DFT results

PBE+U predicts that TmEu2Pt2Ga9 (space group Immm) has a volume of 20 Å^3/atom.
PET-OMAD-S (machine-learned potential) predicts that CuAsSe2 (space group R3m) has a volume of 23 Å^3/atom.
PBE predicts that Ni4CaSi (space group P6/mmm) has a volume of 14 Å^3/atom.
PET-OMat-S (machine-learned potential) gives TiZrHfN3 (space group Imm2) a volume of 11 Å^3/atom.
PET-OMAD-S (machine-learned potential) gives ScInAlN3 (space group P3m1) (+1% biaxial strain in the (0001) plane) a volume of 11 Å^3/atom.
SevenNet-l3i5 (machine-learned potential) predicts that Bi2Ag3SbSe6 (space group P-3m1) has a volume of 25 Å^3/atom.
GFN1-xTB (tight binding) gives GeSi4C5 (space group Cm) (-1.5% strain applied along the [010] axis) a volume of 11 Å^3/atom.
GFN1-xTB (tight binding) gives Pb3CdSe4 (space group R-3m) a volume of 26 Å^3/atom.
PBEsol predicts that MgSiAs2 (space group P3m1) has a volume of 24 Å^3/atom.
PBEsol predicts that NiNaCs2F6 (space group Fm-3m) has a volume of 16 Å^3/atom.
PBEsol gives AlLi3N2 (space group I41/amd) a volume of 10 Å^3/atom. Experimentally, AlLi3N2 (Ia-3) has a volume of 8.87 Å³/atom (diffraction).
PBEsol gives Al2B3As5 (space group R3m) a volume of 17 Å^3/atom.
WC predicts that HfO2 (space group Pca21) has a volume of 11 Å^3/atom. As measured, HfO2 (P21/c) has a volume of 11.53 Å³/atom (diffraction).
rev-vdW-DF2 gives SnGe3S4 (space group Pm) a volume of 22 Å^3/atom.
WC gives α-Sn a volume of 35 Å^3/atom. In experiments on it, the volume is 34.19 Å³/atom (diffraction).
r2SCAN gives Al4CdAs4S (space group R3m) a volume of 23 Å^3/atom.